DFT results

Crystal & Space group & Case & Functional & Remark & Result & measured \\
\hline
TlPrCdSe₃ & Cmcm, #63 & constrained to the CsPrCdSe₃ lattice & GGA-PBEsol & - & average nearest-neighbor distance 2.811 Å; average distance from the Tl site to its 13 nearest neighbors 3.911 Å & - \\
Mn5FeCo6 & Cmmm & - & r²SCAN & - & electronic density of states near the Fermi level (within about 0.4 eV) 0.757 states/eV per atom; largest on-site spin moment 3.146 Bohr magnetons & - \\
Au & I4/mmm, #139 & - & TPSS & - & electronic density of states near the Fermi level (within about 0.2 eV) 0.284 states/eV per atom; average v_F 13.79 10⁵ m/s & - \\
YScAl₂N₄ & I-4m2, #119 & - & HSE & - & volume 10.9 Å^3/atom & - \\
Tl₂NbSCl₅ & I4mm, #107 & - & DD-RSH-CAM & - & calculated energy gap 3.80 eV & - \\
Li₄CuBr₅ & R3m, #160 & - & PET-MAD-S 1.6 (machine-learned potential) & - & lowest zone-center optical phonon frequency (negative if imaginary) 21.97 cm-1 & - \\
Ta₂Nb₂VC₅ & R3m, #160 & - & r²SCAN & - & a-axis lattice constant 3.132 Å; cell parameter along the c axis 38.06 Å; crystallographic density D_x 10.15 g/cm3; average nearest-neighbor distance 2.193 Å; minimum distance from Nb to its nearest neighbors 2.209 Å; d_max from Nb to its first coordination shell 2.252 Å & - \\
La3Ni2N3P2 & I4/mmm & - & vdW-DF2 & - & electronic density of states near the Fermi level (within about 0.2 eV) 0.322 states/eV per atom & - \\
C4H3OsO4P & Cc & on the lattice of C4H3FeO4P & HSE06+D3 & doubtful: two programs disagree under rVV10 & harmonic average of the effective mass of holes over crystal directions 5.691 m_0 & - \\
SnCdSe₂ & P3m1, #156 & - & HSE & - & calculated energy gap 0.77 eV & - \\
In₃GaAl₂As₆ & C222, #21 & - & evGW@r²SCAN & - & calculated energy gap 1.30 eV & - \\
NbAu₂ & P6/mmm, #191 & (0001) in-plane biaxial strain of +3% & GGA-PBEsol & - & volume 17.6 Å^3/atom & unstrained NbAu2 (P6/mmm): volume = 16.89 Å³/atom (diffraction) \\
monoclinic Ga2S3 & Cc & +3.6% biaxial strain in the (001) plane & HSEsol & - & calculated energy gap 2.82 eV & unstrained Ga2S3 (Cc): band gap = 3.2 eV \\
Hf₄MgC₂As & P-6m2, #187 & +1.6% [0001] uniaxial strain, lateral dimensions fixed & TASK & - & electronic density of states near the Fermi level (within about 0.2 eV) 0.435 states/eV per atom & - \\
L12 TiAl₃ & Pm-3m, #221 & - & mBEEF & - & electronic density of states near the Fermi level (within about 0.2 eV) 0.543 states/eV per atom; average v_F 5.401 10⁵ m/s & - \\
Ag₂HgSiO₄ & I-4, #82 & - & LDA & - & volume 12.7 Å^3/atom & - \\
CaInSbSe & R3m, #160 & - & GGA-PBEsol & - & elastic stiffness constant C33 48.31 GPa; elastic stiffness constant C44 1.36 GPa; ν_H 0.427 & - \\
PtPdTe3Se & P3m1 & - & GGA-PBEsol & without LO-TO splitting & top zone-centre optical mode 196 cm-1 & - \\
Sr₂IrPtO₆ & P-3m1, #164 & - & MACE-MPA-0 (machine-learned potential) & - & lowest zone-center optical phonon frequency (negative if imaginary) -81.26 cm-1 & - \\
Rb₅CuO₂Te & P4/mmm, #123 & - & r²SCAN & - & elastic stiffness constant C33 43.14 GPa; elastic stiffness constant C44 6.44 GPa; ν_H 0.314; polycrystalline longitudinal sound velocity 3.093 km/s; polycrystalline transverse sound velocity 1.610 km/s; Debye temperature from elastic constants 167.3 K & - \\
Li3ClI2 & Imm2 & - & GGA-PBEsol & - & bulk elastic modulus 19 GPa & - \\
FrK₂NbO₄ & I-42m, #121 & - & r²SCAN & - & m_e* 0.52 m_0 & - \\
Ni₂CuSn₄ & R-3m, #166 & (0001) in-plane biaxial strain of +2% & r²SCAN & - & volume 19.2 Å^3/atom & - \\
Ta₄AlSn & I422, #97 & - & vdW-DF3-opt2 & doubtful: it includes the strain energy of another functional's geometry & formation energy from the elements 0.08 eV atom⁻¹ & - \\
CoAl₂TeO₈ & Cmmm, #65 & - & GGA-PBEsol & - & volume 9.5 Å^3/atom & - \\
CaMg2Ru & Cmcm & - & vdW-DF2 & - & calculated energy gap 0.00 eV & - \\
Rh2Cu2Zn & R-3m & - & GGA-PBEsol & without LO-TO splitting & top zone-centre optical mode 250 cm-1 & - \\
B2 TiRu & Pm-3m, #221 & -1.5% [111] uniaxial strain, lateral dimensions fixed & GGA-PBEsol & - & electronic density of states near the Fermi level (within about 0.2 eV) 0.262 states/eV per atom; average v_F 7.030 10⁵ m/s; E_strained − E_unstrained 4.154 meV atom⁻¹; axial stress under uniaxial loading (tensile positive) -5.723 GPa & - \\
PdGe₂ & Cmce, #64 & constrained to the CoGe₂ lattice & HSE & - & electronic density of states near the Fermi level (within about 0.4 eV) 0.255 states/eV per atom & - \\
Ti₁₀Mn₈FeCu & I4/mmm, #139 & - & GGA-PBEsol & - & bulk elastic modulus 194 GPa & - \\
LaV₂O₆ & C2/m, #12 & - & r²SCAN & - & largest on-site spin moment 0.551 Bohr magnetons & - \\
CaPd4O8 & R-3m & +3% biaxial strain in the (0001) plane & r²SCAN & doubtful & E_strained − E_unstrained 18.58 meV atom⁻¹ & - \\